- FrHBr₂ (space group C2/m, No. 12): PBEsol ΔEf -1.0 eV atom⁻¹
- Eu₂SnCl₆ (space group P3̄m1, No. 164): r2SCAN+rVV10 ΔEf -2.3 eV atom⁻¹
- RbPb₂Cl₅ (space group I4/mcm, No. 140): r2SCAN+rVV10 ΔEf -1.7 eV atom⁻¹
- Pb₂PaO₄Cl (space group P4/mmm, No. 123): r2SCAN+rVV10 ΔEf -2.6 eV atom⁻¹
- Ba₂MgGe₂ (space group P4/mbm, No. 127): r2SCAN+rVV10 ΔEf -0.5 eV atom⁻¹
- TlPt₂S₃ (space group P3̄m1, No. 164): r²SCAN ΔEf -0.5 eV atom⁻¹
- NaPd₂Sb (space group Fm3̄m, No. 225): r²SCAN ΔEf -0.4 eV atom⁻¹
- RbSb (space group P212121): r2SCAN+rVV10 ΔEf -0.6 eV atom⁻¹ [experimental value: formation enthalpy = -100 kJ/mol (298.15 K, National Bureau of Standards selected value)]
- W₂MoS₆ (space group Cm, No. 8): r2SCAN+D4 ΔEf -0.9 eV atom⁻¹
- BiBrF₂ (space group Pmmn, No. 59): r2SCAN+rVV10 ΔEf -2.0 eV atom⁻¹
- Li6Au3In2Sb (space group I-4m2): r²SCAN ΔEf -0.5 eV atom⁻¹
- BaSr2Ge2N2 (space group P21/m): r2SCAN+rVV10 ΔEf -0.8 eV atom⁻¹